CrVO4-type indium vanadate, external pressure of 5 GPa
functional: DFT-PBEsol
average volume per atom: 12.7 Å³ per atom
experiment: InVO4 (Cmcm) at ambient pressure: volume 13.53 Å³/atom (diffraction)